Simulation summary

vdW-DF-cx run on YbP [Fm-3m] finished: spin moment of Yb = 0.00 μB; vs expt.: ordered moment 0.79 μB (for Yb)
revPBE+D3 run on pyrochlore ytterbium dititanate finished: spin moment of Yb = 0.78 μB; vs expt.: ordered moment 0.95 μB (for Yb, at 0.06 K, by neutron diffraction, on a powder)
DFT (LDA) run on K₆Yb₃P₅S₂₀ [C2/c] finished: spin moment of Yb = 0.59 μB
DFT-PBE run on NaYbS₂ (sodium ytterbium sulfide) [R-3m] finished: spin moment of Yb = 0.52 μB
DFT-PBE run on YbAgGe (ytterbium silver germanide) [P-62m] finished: spin moment of Yb = 0.00 μB; vs expt.: ordered moment 1.62 μB (for Yb, neutron diffraction)
DFT-r2SCAN run on YbAs (ytterbium monoarsenide) [Fm-3m] finished: spin moment of Yb = 0.44 μB; vs expt.: ordered moment 0.85 μB (for Yb)
revTPSS run on zircon-type ytterbium orthophosphate finished: spin moment of Yb = 0.87 μB
vdW-DF-cx run on YbFe₂O₄ (ytterbium iron oxide) [R-3m] finished: spin moment of Yb = 0.47 μB, spin moment of Fe = 3.29 μB, spin moment of O = 0.17 μB